Mn2FeCo intermetallic [Pmmm]; DFT (r2SCAN); magnetic moment per atom 1.7 μB/atom
sodium platinum cobalt fluoride NaPtCoF6 [P4_2nm]; PBE+U; magnetic moment per atom 0.2 μB/atom
WCo3 [Pm-3m]; rSCAN; magnetic moment per atom 0.3 μB/atom
tantalum iron germanide TaFeGe [P-62m], ferromagnetic configuration; DFT-PBE; magnetic moment per atom 0.0 μB/atom
strontium tin manganese oxide Sr2SnMnO6 [P-3m1]; PBE0 (remark: not the ground state); magnetic moment per atom 0.3 μB/atom
zirconium vanadium selenide Zr2VSe6, two-dimensional (2D) nanosheet; hybrid DFT (HSE06); magnetic moment per atom 0.2 μB/atom
FeVO4 [Cmcm]; WC; magnetic moment per atom 0.8 μB/atom
cubic perovskite SrCoO3 [Pm-3m], ferromagnetic configuration; AM05; magnetic moment per atom 0.5 μB/atom; vs experiment: SrCoO3 (cubic perovskite, Pm-3m): saturation moment per atom = 0.5 μB